Calculated properties

crystal  space group  system  theory  average volume per atom [Å³/atom]  measured
tetragonal MnPdLaGe2  I-4m2  +2% isotropic strain within the (110) plane  r²SCAN  20  -
monoclinic ordered In0.75Al0.25As0.25Sb0.75  Cm  -  PET-OMAD-S+D3(BJ) (machine-learned potential)  30  -
rock salt CdS  Fm-3m  +3% [001] uniaxial strain  GGA-PBEsol  20  unstrained CdS (F-43m): volume = 24.81 Å³/atom (diffraction)
TiAgZnIn  P4mm  -  PET-OMAD-S (machine-learned potential)  17  -
ZrIrCuIn  F-43m  -  r²SCAN  17  -
tetragonal SbSO  I4/mmm  -  SOGGA  17  -
monoclinic BaAs2Sb  C2/m  -  r²SCAN  31  -
tetragonal Sn4AuRu  P4/mmm  -  r²SCAN  23  -
monoclinic Ge3S5Se  Cm  +2% isotropic strain within the (001) plane  r2SCAN+rVV10  21  -
defect chalcopyrite Ga2CoS4  -  -  HISS  21  -
tetragonal HgLaSbO  P4/nmm  -  r²SCAN  23  -
hexagonal In2AuIrMg4  P-6m2  -  r2SCAN+rVV10  20  -
trigonal ordered GaP0.75As0.25  P3m1  -1% isotropic strain within the (11-20) plane  GFN1-xTB (tight binding)  23  -
monoclinic ZnNaCsO2  C2/c  -  HSE  17  -
trigonal B2AsP  P3m1  superlattice with a 1 + 1 repeat  GGA-PBEsol  13  -
tetragonal BiZn4CsAs2  P4/mmm  -  HSE  26  -
tetragonal LiRb5SOTe  P4mm  -  mBEEF  40  -
monoclinic HfCs2Cl4Br2  C2/m  -  vdW-DF2  34  -
hexagonal Al3GaSc3Ge2  P-62m  -  r²SCAN  18  -
monoclinic ordered Zn0.25Hg0.75S0.5Se0.5  C2  -  HSE  26  -
Na2LiTaS4  P-42m  -  GGA-PBEsol  36  -
rhombohedral SnPb3S4  R-3m  external pressure of 4 GPa  PBEsol0+SOC  24  -
rhombohedral ordered In0.8Ga0.2As0.2Sb0.8  R3m  external pressure of 4.5 GPa  GGA-PBEsol  30  -
monoclinic CuAuRb2S2  C2/m  -  HSE  33  -
MoNi5  Cmmm  at 4 GPa  EAM (force field)  11  -
tetragonal TlCs4I4Cl  I4  -1.6% [100] uniaxial strain  r²SCAN  53  -
rhombohedral ordered Cd0.2Zn0.8Te  R3m  -  HISS  30  -
orthorhombic CuRb3I2  Immm  +0.5% isotropic strain within the (001) plane  GGA-PBEsol  47  -
hexagonal Al2NiAgTi2  P-6m2  -  OFR2  15  -
tetragonal AgTiHf  P4/nmm  -  optB88-vdW  19  -
hexagonal ZnSrOTe  P6_3mc  -  vdW-DF2  26  -
Tl3TeBr  C2/m  -1.5% biaxial strain in the (100) plane  SevenNet-l3i5 (machine-learned potential)  39  -